- BiIn₃Cu₄ (space group Pmm2): r2SCAN mean atomic volume 19.2 A^3/atom
- Ca5PdAg4 (space group P4/mmm), +1% uniaxial strain along [100]: r²SCAN+SOC mean atomic volume 24.4 A^3/atom
- Sn₃Si₆C (space group Imm2): r2SCAN mean atomic volume 21.8 A^3/atom
- Al₂PSb (space group I4̄2d), -1.6% uniaxial strain along [100]: PBEsol mean atomic volume 24.3 A^3/atom
- Hg₂Cd₂MgSe₅ (space group I4̄m2), +1.6% biaxial strain in the (001) plane: PBEsol mean atomic volume 28.3 A^3/atom
- CuPN₂ (space group I4̄2d): r2SCAN mean atomic volume 9.5 A^3/atom
- Pt₆CoMo (space group P4/mmm): PBEsol (remark: not the ground state) mean atomic volume 14.5 A^3/atom
- bismuth tetroxide (BiO₂) (space group C2/c): SevenNet-l3i5 (machine-learned potential) mean atomic volume 14.9 A^3/atom; vs measured: volume = 13.98 Å³/atom (diffraction)
- Ir₃Co (space group Pm3̄m): r2SCAN mean atomic volume 13.4 A^3/atom
- BiIn₂LaTe₄ (space group P2/m): vdW-DF-cx mean atomic volume 34.9 A^3/atom
- Nb₂TiSi₃Ge₃ (space group C2): SevenNet-l3i5 (machine-learned potential) mean atomic volume 15.4 A^3/atom
- Cu₄MgCaSr₂Sb₄ (space group C2/m), -1% biaxial strain in the (001) plane: PET-OMAD-S (machine-learned potential) mean atomic volume 22.4 A^3/atom
- SnMg₂S₄ (space group I4̄2m): r2SCAN mean atomic volume 25.3 A^3/atom
- VHf₂TiO₈ (space group C222): MACE-MPA-0 (machine-learned potential) mean atomic volume 12.9 A^3/atom
- CoCr₈ (space group I4/mmm), -2.4% uniaxial strain along [100]: r2SCAN (remark: doubtful) mean atomic volume 11.2 A^3/atom
- LiYO₂ (space group P6₃/mmc): SCAN mean atomic volume 15.0 A^3/atom; vs measured: LiYO2 (P21/c): volume = 12.87 Å³/atom (diffraction)